Simulation summary

In the lab, MnNi3 (Pm-3m) shows a volume of 11.60 Å³/atom (diffraction). Cu3Au-type MnNi3 was studied in MACE-MPA-0 (machine-learned potential), where its cell volume per atom equals 11.4 Å3/atom.
Sr2ZrVO6 (space group #123) (+3% (001) biaxial strain) was studied in PBE, where its net magnetization equals 0.10 μ_B/atom.
Within PBEsol, SnSi5Ge6 (space group #5) (-1% (010) biaxial strain) is found to have a hole effective mass (harmonic mean over directions) of 0.134 m_0, a strain energy per atom of 1.939 meV per atom and a mean in-plane stress σ∥ (positive = tensile) of -1.413 GPa.
PdPtI4 (space group Pc) was studied in MACE-MPA-0 (machine-learned potential), where its shear modulus (VRH average) equals 6.88 GPa, its VRH Young's modulus equals 16.42 GPa, its Hill-averaged Poisson ratio equals 0.193, its aggregate compressional wave velocity VP equals 1.704 km/s, its aggregate shear-wave velocity VS equals 1.052 km/s and its Debye temperature from elastic wave velocities equals 104.6 K.
Within WC, Sc2ZnO4 (space group #160) (remark: doubtful: it includes the strain energy of another functional's geometry) is found to have an enthalpy of formation of -2.91 eV atom⁻¹.
Within MACE-MPA-0 (machine-learned potential), Y2PCl3 (space group #123) (+0.75% (100) biaxial strain) is found to have a strain energy per atom of 1.367 meV per atom and a mean in-plane stress σ∥ (positive = tensile) of 1.033 GPa.
Sc2InGaO6 (space group #146) (uniaxial [11-20] strain of -2.25%, laterally clamped) was studied in PBE, where its strain energy per atom equals 5.981 meV per atom and its uniaxial stress σ (positive in tension) equals -6.856 GPa.
Within PET-OMAD-S (machine-learned potential), GeSi7 (space group #35) is found to have a lowest zone-centre optic mode frequency (negative when imaginary) of 92.50 cm⁻¹.
GaIn3N4 (space group Pm) (-1% biaxial strain in the (001) plane) was studied in LDA, where its calculated band gap equals 0.00 eV.
Within PBE, PdNi7Ge7Si (space group #6) (+1.6% biaxial strain in (001), no Poisson relaxation) is found to have a ⟨dNN⟩ of 2.382 Å, a shortest Ni nearest-neighbour distance of 2.307 Å and a longest Ni bond length in the first coordination shell of 2.948 Å.
Cu3Mn3BiSb2 (space group #156) was studied in PBEsol, where its density ρ equals 8.121 g/cm³, its ⟨dNN⟩ equals 2.586 Å, its cell parameter a equals 4.270 Å, its cell parameter along the c axis equals 10.46 Å and its avg. NN distance at the Bi site (4 neighbors) equals 2.653 Å.
Within PET-OMAD-S+D3(BJ) (machine-learned potential), TaNb3P4 (space group #9) (Cc site ordering, fraction of unlike pairs = 50%) is found to have an enthalpy of formation of -1.14 eV atom⁻¹.
bismuth oxide fluoride (space group #166) (-1.2% (0001) biaxial strain) was studied in PBEsol, where its out-of-plane strain normal to (0001) equals 1.323 %.
W6PtPd (space group #123) was studied in PET-OMat-S (machine-learned potential), where its shear modulus (VRH average) equals 98.45 GPa, its VRH Young's modulus equals 261.8 GPa, its second-order elastic constant C11 equals 314.1 GPa, its second-order elastic constant C12 equals 225.0 GPa, its second-order elastic constant C13 equals 227.2 GPa and its second-order elastic constant C33 equals 314.1 GPa.
Within optB88-vdW, CrB-type YbSi is found to have a density of electronic states g(E) within roughly 0.2 eV on either side of the Fermi level of 0.399 states/eV per atom and an average vF of 4.162 10⁵ m/s.
W3Mo2N5 (space group Amm2) (+1.6% biaxial strain in the (100) plane) was studied in PBEsol, where its longest N bond length in the first coordination shell equals 2.226 Å and its out-of-plane strain normal to (100) equals -1.030 %.